Simulation summary

EAM (force field) gives Fe (iron) (I4/mmm) (under uniaxial strain of +1.2% in the [001] direction) a volume of 11.7 Å³ per atom. In the lab, unstrained Fe (Im-3m) shows a volume of 11.78 Å³/atom (298 K, diffraction). PET-MAD-S 1.6 (machine-learned potential) gives ordered AlAs0.5Sb0.5 (R3m) a volume of 26.2 Å³ per atom. GGA-PBEsol predicts that GeO2 (germanium dioxide) (Pa-3) (P = 3 GPa) has a volume of 8.6 Å³ per atom. Experimentally, GeO2 (P42/mnm) at ambient pressure has a volume of 9.22 Å³/atom (diffraction). GGA-PBE predicts that B12PbSi (P4/mmm) has a volume of 10.4 Å³ per atom. PBE+D3(BJ) gives InB2As3 (P-6m2) (P = 4 GPa) a volume of 17.1 Å³ per atom. PET-OMat-S+D3(BJ) (machine-learned potential) gives ordered InTe0.25Se0.5S0.25 (P3m1) a volume of 30.1 Å³ per atom. optB88-vdW predicts that CaPd2Cd (Fm-3m) has a volume of 19.4 Å³ per atom. rigid-ion Morse (force field) predicts that ordered Mg0.5Zn0.5O (R-3m) (biaxial ε_∥ = -1%, (0001) plane) has a volume of 9.2 Å³ per atom.